Computed values

- MgZnO2 (space group Pmm2): HSE06@PBE calculated minimum direct band gap 3.342 eV [measured: MgZnO2 (alloy, P63mc): band gap = 4.5 eV (film)]
- Pb3CdSSe3 (space group R3m, no. 160), (0001) in-plane biaxial strain of +1%: PBE conduction-band effective mass 0.13 m₀
- HfSnSSe3 (space group P3m1), +2% biaxial strain in the (0001) plane: r2SCAN+D3(BJ) conduction-band effective mass 0.44 m₀
- AgInSTe (space group I2_12_12_1, no. 24): PBE+D3 ΔH_f -0.37 eV/atom
- Fe2CoPt3Ni2 (space group Pmm2, no. 25): LDA total magnetic moment per atom 1.28 μB/atom
- TlGaAlP3 (space group Imm2): PBE conduction-band effective mass 0.09 m₀
- SnC2O6 (space group C222, no. 21): PBE conduction-band effective mass 0.62 m₀
- GaAl4P5 (space group I-4m2, no. 119), (001) in-plane biaxial strain of +0.5%: AM05 average volume per atom 20.7 Å³ per atom
- NaFeSe2O8 (space group C2/m): r²SCAN largest atomic spin magnetic moment 4.170 μB
- In2O (indium suboxide) (space group Pn-3m, no. 224): LDA density of states N(E) averaged over approximately E_F ± 0.2 eV 0.494 states/eV per atom
- wurtzite zinc telluride: PBEsol crystallographic density D_x 5.742 g/cm^3, average nearest-neighbour interatomic distance 2.625 Å, lattice constant a 4.278 Å, c-axis length 7.042 Å, mean distance d_avg of the 4 nearest atoms from the Zn site 2.627 Å [measured: a = 4.31, c = 7.09 Å (hexagonal high-temperature form, high-temperature form, above 430 C); ZnTe (cubic, F-43m): density = 5.72 g/cm³ (298 K)]
- La2IrAuSi2 (space group Imm2, no. 44), uniaxially strained by +3% along [100]: PBEsol longest Au bond length in the first coordination shell 2.488 Å, average lateral strain -0.904 %
- WSSe (space group P-6m2, no. 187), (0001) in-plane biaxial strain of -1%: HSE06 calculated VBM–CBM gap 1.42 eV [measured: WSSe (P3m1): optical gap = 1.9 eV (film, 1 layer, 0 K, photoluminescence)]
- Ti4ZnPbC2 (space group P-6m2), -1% uniaxial strain along [11-20]: MACE-MPA-0 (machine-learned potential) strain energy 0.944 meV per atom, uniaxial tensile stress (negative in compression) -2.059 GPa
- Y2Sc3N5 (space group C2/m, no. 12), (100) in-plane biaxial strain of +1%: PET-MAD-S 1.6+D3(BJ) (machine-learned potential) average volume per atom 12.7 Å³ per atom
- Ga2B2N3As (space group Pmm2, no. 25), at a pressure of 4 GPa: rVV10 lattice constant a 3.082 Å, unit-cell parameter b 6.406 Å, c-axis length 5.402 Å, crystallographic density D_x 4.328 g/cm^3, average nearest-neighbour interatomic distance 1.718 Å, minimum first-shell distance around B 1.479 Å
- ScAl3N4 (space group Cm, no. 8), (100) in-plane biaxial strain of +2%: r²SCAN calculated VBM–CBM gap 3.84 eV
- Sn2SiGeO8 (space group Pmmm, no. 47): TASK calculated VBM–CBM gap 2.57 eV
- zinc-blende ZnS (space group F-43m): PBE Voigt–Reuss–Hill shear modulus 32.92 GPa, Young's modulus E in the Hill approximation 85.44 GPa, elastic stiffness constant C11 97.55 GPa, elastic stiffness constant C12 56.79 GPa, elastic stiffness constant C44 45.40 GPa [measured: shear modulus = 30.9 GPa (isotropic average of measured elastic constants), Young's modulus = 74 GPa (polycrystal, CVD, treated at high temperature and pressure), C11 = 103.2 GPa (zincblende, 293 K, resonance method), C12 = 64.6 GPa (sphalerite, single crystal, 298 K), C44 = 46.1 GPa (zincblende, 300 K)]
- HfTiO4 (hafnium titanate) (space group Pmn2_1, no. 31): LDA calculated VBM–CBM gap 3.35 eV [measured: HfTiO4 (orthorhombic, Pbcn): optical gap = 3.42 eV (film, annealed, indirect allowed transition, XPS Hf:Ti 0.38:0.62, optical absorption)]
- CuPt-ordered InGaP2 (space group R3m, no. 160): LDA lowest ω_opt(Γ) (< 0 if imaginary) 62.83 cm⁻¹
- MgCd2Zn3O6 (space group C222, no. 21), (010) in-plane biaxial strain of +1%: PBE average volume per atom 13.8 Å³ per atom
- B2 iron rhodium: PBE total magnetic moment per atom 2.12 μB/atom [measured: saturation moment per atom = 1.85 μB (CsCl-type, polycrystal, 52.0 at.% Rh; high-temperature ferromagnetic phase, extrapolated to 0 K, magnetization)]
- Ho2Hf3CrSb3 (space group P6_3/mcm, no. 193): PBE ΔH_f -0.36 eV/atom
- antifluorite Na2S (space group Fm-3m), +0.5% biaxial strain in the (001) plane: PBE0@PBE calculated VBM–CBM gap 4.05 eV
- Ga2Al3NP4 (space group Cm, no. 8), (100) in-plane biaxial strain of -1.5%: PBEsol direction-averaged hole mass m_h (harmonic mean) 0.400 m₀, strain energy 5.058 meV per atom, avg. in-plane stress (+ = tension) -3.026 GPa
- beta-lithium aluminide (space group Fd-3m, no. 227), at a pressure of 2.5 GPa: LDA density of states N(E) averaged over approximately E_F ± 0.2 eV 0.165 states/eV per atom, ⟨v_F⟩ 5.332 10⁵ m/s
- spinel cadmium chromium sulfide, magnetic moments reversed on every other (001) plane: PBE largest atomic spin magnetic moment 2.976 μB [measured: CdCr2S4 (normal cubic spinel, Fd-3m): ordered moment = 3 μB (single crystal, for Cr, 2 K, SQUID magnetometry)]
- HfMoS5 (space group Pm, no. 6), at a pressure of 2.5 GPa: PBE average volume per atom 23.5 Å³ per atom
- CeAuSn (space group P6_3mc, no. 186), uniaxially strained by -1% along [0001]: PBEsol average lateral strain 0.237 %
- TiMoRu2 (space group P4/mmm, no. 123), same cell size and shape as TiNbRu2: PBEsol average nearest-neighbour interatomic distance 2.648 Å, mean distance d_avg of the 14 nearest atoms from the Mo site 2.887 Å
- MgH2 (space group Imma), started as C2/m: LDA energy difference ΔE vs. the rutile-type polymorph 150.2 meV per atom